{"formula": "spinel Mn2TiO4", "sg": "Fd-3m, cubic", "expt.": "density = 4.49 g/cm³ (β, cubic spinel, X-ray density), a = 8.67 Å (spinel)", "xc": "GGA-PBEsol", "remark": "not the ground state", "crystallographic density D_x [g/cm^3]": 4.669, "average nearest-neighbour interatomic distance [Å]": 1.940, "cell parameter a [Å]": 8.577, "mean separation ⟨d⟩ between manganese and its 6 closest neighbors [Å]": 2.143}
{"formula": "triclinic Li8Se3SO16", "sg": "P1, triclinic", "xc": "r²SCAN", "crystallographic density D_x [g/cm^3]": 2.752, "average nearest-neighbour interatomic distance [Å]": 1.692, "cell parameter a [Å]": 5.086, "unit-cell parameter b [Å]": 8.395, "length of lattice vector c [Å]": 8.618, "mean separation ⟨d⟩ between sulfur and its 4 closest neighbors [Å]": 1.482}
{"formula": "Ga2Al2Sb3P", "sg": "P3m1", "xc": "GGA-PBEsol", "crystallographic density D_x [g/cm^3]": 4.607, "average nearest-neighbour interatomic distance [Å]": 2.540, "cell parameter a [Å]": 4.204, "length of lattice vector c [Å]": 13.89, "mean separation ⟨d⟩ between phosphorus and its 4 closest neighbors [Å]": 2.475, "mean separation ⟨d⟩ between antimony and its 4 closest neighbors [Å]": 2.624}
{"formula": "monoclinic HfTiN2BrCl", "sg": "Pm, monoclinic", "xc": "PBE+D3(BJ)", "crystallographic density D_x [g/cm^3]": 5.444, "average nearest-neighbour interatomic distance [Å]": 2.215, "cell parameter a [Å]": 8.040, "unit-cell parameter b [Å]": 3.423, "length of lattice vector c [Å]": 9.107, "∠(a, c) of the conventional cell [deg]": 115.9}
{"formula": "ZrFe6Si3Ge3", "sg": "P3m1", "xc": "GGA-PBEsol", "remark": "not the ground state", "crystallographic density D_x [g/cm^3]": 7.389, "average nearest-neighbour interatomic distance [Å]": 2.439, "cell parameter a [Å]": 4.913, "length of lattice vector c [Å]": 7.832, "mean separation ⟨d⟩ between germanium and its 6 closest neighbors [Å]": 2.464, "mean separation ⟨d⟩ between silicon and its 6 closest neighbors [Å]": 2.457}
{"formula": "cubic CsRbCaZnBr6", "sg": "F-43m, cubic", "xc": "GGA-PBE", "crystallographic density D_x [g/cm^3]": 3.920, "average nearest-neighbour interatomic distance [Å]": 2.931, "cell parameter a [Å]": 11.08, "mean separation ⟨d⟩ between cesium and its 12 closest neighbors [Å]": 3.920, "mean separation ⟨d⟩ between rubidium and its 12 closest neighbors [Å]": 3.920}
{"formula": "monoclinic Y2TaNbO8", "sg": "P2, monoclinic", "xc": "GGA-PBEsol", "crystallographic density D_x [g/cm^3]": 6.652, "average nearest-neighbour interatomic distance [Å]": 1.973, "cell parameter a [Å]": 5.098, "unit-cell parameter b [Å]": 5.406, "length of lattice vector c [Å]": 5.283, "∠(a, c) of the conventional cell [deg]": 96.48}
{"formula": "orthorhombic Ta2W2CN3", "sg": "Fmm2, orthorhombic", "xc": "GGA-PBEsol", "crystallographic density D_x [g/cm^3]": 15.61, "average nearest-neighbour interatomic distance [Å]": 2.194, "cell parameter a [Å]": 5.685, "unit-cell parameter b [Å]": 5.820, "length of lattice vector c [Å]": 10.08, "mean separation ⟨d⟩ between nitrogen and its 6 closest neighbors [Å]": 2.201}
{"formula": "tetragonal ScMn2AlC", "sg": "P4/mmm, tetragonal", "xc": "r²SCAN", "crystallographic density D_x [g/cm^3]": 4.303, "average nearest-neighbour interatomic distance [Å]": 2.259, "mean separation ⟨d⟩ between manganese and its 2 closest neighbors [Å]": 2.060, "mean separation ⟨d⟩ between scandium and its 2 closest neighbors [Å]": 2.204}
{"formula": "monoclinic La3Y3Nb2O14", "sg": "C2, monoclinic", "xc": "r²SCAN", "crystallographic density D_x [g/cm^3]": 5.909, "average nearest-neighbour interatomic distance [Å]": 2.115, "cell parameter a [Å]": 7.443, "unit-cell parameter b [Å]": 10.80, "length of lattice vector c [Å]": 7.643, "∠(a, c) of the conventional cell [deg]": 90.08}
{"formula": "BaSr3S4", "sg": "Pm-3m", "xc": "GGA-PBE", "crystallographic density D_x [g/cm^3]": 3.723, "average nearest-neighbour interatomic distance [Å]": 3.089, "cell parameter a [Å]": 6.177, "mean separation ⟨d⟩ between strontium and its 6 closest neighbors [Å]": 3.089, "mean separation ⟨d⟩ between barium and its 6 closest neighbors [Å]": 3.089}
{"formula": "cubic Al3Co", "sg": "Pm-3m, cubic", "xc": "GGA-PBEsol", "crystallographic density D_x [g/cm^3]": 4.344, "average nearest-neighbour interatomic distance [Å]": 2.664, "cell parameter a [Å]": 3.767, "mean separation ⟨d⟩ between aluminum and its 12 closest neighbors [Å]": 2.664, "mean separation ⟨d⟩ between cobalt and its 12 closest neighbors [Å]": 2.664}
{"formula": "ZrV2H4", "sg": "I41/a", "xc": "GGA-PBE", "crystallographic density D_x [g/cm^3]": 5.580, "average nearest-neighbour interatomic distance [Å]": 1.836, "cell parameter a [Å]": 5.454, "length of lattice vector c [Å]": 7.889, "mean separation ⟨d⟩ between zirconium and its 8 closest neighbors [Å]": 2.063}
{"formula": "trigonal Ga5BAs6", "sg": "P31m, trigonal", "xc": "GGA-PBEsol", "crystallographic density D_x [g/cm^3]": 5.294, "average nearest-neighbour interatomic distance [Å]": 2.297, "cell parameter a [Å]": 6.751, "length of lattice vector c [Å]": 6.429, "mean separation ⟨d⟩ between boron and its 4 closest neighbors [Å]": 2.110, "mean separation ⟨d⟩ between gallium and its 4 closest neighbors [Å]": 2.461}
{"formula": "tetragonal Li4SeS", "sg": "P4/mmm, tetragonal", "xc": "GGA-PBEsol", "crystallographic density D_x [g/cm^3]": 2.361, "average nearest-neighbour interatomic distance [Å]": 2.493, "mean separation ⟨d⟩ between selenium and its 8 closest neighbors [Å]": 2.542, "mean separation ⟨d⟩ between sulfur and its 8 closest neighbors [Å]": 2.483}
{"formula": "In2Te5", "sg": "I4/m", "xc": "GGA-PBEsol", "crystallographic density D_x [g/cm^3]": 6.196, "average nearest-neighbour interatomic distance [Å]": 2.856, "cell parameter a [Å]": 7.986, "length of lattice vector c [Å]": 7.292, "mean separation ⟨d⟩ between indium and its 4 closest neighbors [Å]": 2.829}
{"formula": "Cs2LiCoF6", "sg": "R-3m", "xc": "GGA-PBEsol", "crystallographic density D_x [g/cm^3]": 4.765, "average nearest-neighbour interatomic distance [Å]": 2.178, "cell parameter a [Å]": 6.096, "length of lattice vector c [Å]": 28.95, "mean separation ⟨d⟩ between lithium and its 6 closest neighbors [Å]": 2.151}
{"formula": "trigonal SnO2", "sg": "P3221, trigonal", "expt.": "SnO2 (phase not stated): density = 6950 kg/m³ (tetragonal)", "xc": "DFT-LDA", "crystallographic density D_x [g/cm^3]": 5.688, "average nearest-neighbour interatomic distance [Å]": 1.947, "cell parameter a [Å]": 5.013, "length of lattice vector c [Å]": 6.065, "mean separation ⟨d⟩ between tin and its 4 closest neighbors [Å]": 1.956}
{"formula": "AlGaN2", "sg": "P4/mmm", "xc": "GGA-PBEsol", "crystallographic density D_x [g/cm^3]": 5.828, "average nearest-neighbour interatomic distance [Å]": 2.071, "mean separation ⟨d⟩ between aluminum and its 6 closest neighbors [Å]": 2.071, "mean separation ⟨d⟩ between gallium and its 6 closest neighbors [Å]": 2.071}
{"formula": "tetragonal Pb2TeSe", "sg": "P4/mmm, tetragonal", "xc": "GGA-PBEsol", "crystallographic density D_x [g/cm^3]": 8.376, "average nearest-neighbour interatomic distance [Å]": 3.132, "mean separation ⟨d⟩ between selenium and its 6 closest neighbors [Å]": 3.134, "mean separation ⟨d⟩ between tellurium and its 6 closest neighbors [Å]": 3.134}
{"formula": "rhombohedral La4Si3O12", "sg": "R-3m, rhombohedral", "expt.": "La4Si3O12 (hexagonal, P63/m): density = 5.3 g/cm³", "xc": "r²SCAN", "crystallographic density D_x [g/cm^3]": 6.697, "average nearest-neighbour interatomic distance [Å]": 1.912, "cell parameter a [Å]": 5.265, "length of lattice vector c [Å]": 25.78, "mean separation ⟨d⟩ between silicon and its 6 closest neighbors [Å]": 1.832}
{"formula": "ilmenite NaBiO3", "sg": "R-3, rhombohedral", "expt.": "density = 6.5 g/cm³ (given as relative density), a = 5.567, c = 15.989 Å (ilmenite, powder neutron diffraction)", "xc": "r²SCAN", "crystallographic density D_x [g/cm^3]": 6.495, "average nearest-neighbour interatomic distance [Å]": 2.149, "cell parameter a [Å]": 5.597, "length of lattice vector c [Å]": 15.83, "mean separation ⟨d⟩ between bismuth and its 6 closest neighbors [Å]": 2.127}
{"formula": "Nb2Cd3Sb4", "sg": "P-43m", "xc": "r²SCAN", "crystallographic density D_x [g/cm^3]": 6.378, "average nearest-neighbour interatomic distance [Å]": 2.748, "cell parameter a [Å]": 6.407, "mean separation ⟨d⟩ between antimony and its 5 closest neighbors [Å]": 2.791}
{"formula": "orthorhombic Ni12Al2BiSb", "sg": "Fmm2, orthorhombic", "xc": "GGA-PBEsol", "crystallographic density D_x [g/cm^3]": 9.486, "average nearest-neighbour interatomic distance [Å]": 2.497, "cell parameter a [Å]": 8.293, "unit-cell parameter b [Å]": 10.41, "length of lattice vector c [Å]": 8.833, "mean separation ⟨d⟩ between bismuth and its 12 closest neighbors [Å]": 2.618}
{"formula": "orthorhombic MgTiSnO5", "sg": "Cmc21, orthorhombic", "xc": "DFT-LDA", "crystallographic density D_x [g/cm^3]": 4.720, "average nearest-neighbour interatomic distance [Å]": 1.928, "cell parameter a [Å]": 3.807, "unit-cell parameter b [Å]": 9.955, "length of lattice vector c [Å]": 10.06, "mean separation ⟨d⟩ between titanium and its 6 closest neighbors [Å]": 1.971}
{"formula": "HfNbZr2Ti2N6", "sg": "Amm2", "xc": "GGA-PBEsol", "crystallographic density D_x [g/cm^3]": 8.140, "average nearest-neighbour interatomic distance [Å]": 2.150, "cell parameter a [Å]": 4.409, "unit-cell parameter b [Å]": 4.429, "length of lattice vector c [Å]": 13.24, "mean separation ⟨d⟩ between hafnium and its 6 closest neighbors [Å]": 2.205}
{"formula": "tetragonal BaPbSr2Hf4O12", "sg": "P4/mmm, tetragonal", "xc": "r²SCAN", "crystallographic density D_x [g/cm^3]": 8.444, "average nearest-neighbour interatomic distance [Å]": 2.226, "cell parameter a [Å]": 5.830, "length of lattice vector c [Å]": 8.249, "mean separation ⟨d⟩ between barium and its 12 closest neighbors [Å]": 2.938, "mean separation ⟨d⟩ between lead and its 12 closest neighbors [Å]": 2.939}
{"formula": "monoclinic Sb7AsS12", "sg": "Pm, monoclinic", "xc": "PBE+D3(BJ)", "crystallographic density D_x [g/cm^3]": 4.704, "average nearest-neighbour interatomic distance [Å]": 2.514, "cell parameter a [Å]": 10.94, "unit-cell parameter b [Å]": 3.805, "length of lattice vector c [Å]": 11.13, "∠(a, c) of the conventional cell [deg]": 90.33}
{"formula": "monoclinic In2Si2O7", "sg": "C2/m, monoclinic", "expt.": "density = 5112 kg/m³, a = 6.626, b = 8.604, c = 4.707 Å (single crystal, 300 K, single-crystal X-ray diffraction, on the paper's own axes)", "xc": "GGA-PBEsol", "crystallographic density D_x [g/cm^3]": 4.981, "average nearest-neighbour interatomic distance [Å]": 1.724, "cell parameter a [Å]": 6.634, "unit-cell parameter b [Å]": 8.659, "length of lattice vector c [Å]": 4.731, "∠(a, c) of the conventional cell [deg]": 102.6}
{"formula": "BaCa2PbO", "sg": "P4/mmm", "xc": "GGA-PBEsol", "crystallographic density D_x [g/cm^3]": 5.620, "average nearest-neighbour interatomic distance [Å]": 2.718, "cell parameter a [Å]": 4.956, "length of lattice vector c [Å]": 5.300, "mean separation ⟨d⟩ between barium and its 2 closest neighbors [Å]": 2.650, "mean separation ⟨d⟩ between calcium and its 2 closest neighbors [Å]": 2.478}
{"formula": "tetragonal HfZrGe2O8", "sg": "I-4, tetragonal", "xc": "GGA-PBEsol", "crystallographic density D_x [g/cm^3]": 7.293, "average nearest-neighbour interatomic distance [Å]": 1.838, "cell parameter a [Å]": 4.855, "length of lattice vector c [Å]": 10.49, "mean separation ⟨d⟩ between germanium and its 4 closest neighbors [Å]": 1.780}
{"formula": "tetragonal LuGe2NbO8", "sg": "I-4m2, tetragonal", "xc": "GGA-PBE", "crystallographic density D_x [g/cm^3]": 6.217, "average nearest-neighbour interatomic distance [Å]": 1.833, "cell parameter a [Å]": 6.790, "length of lattice vector c [Å]": 6.271, "mean separation ⟨d⟩ between germanium and its 4 closest neighbors [Å]": 1.770}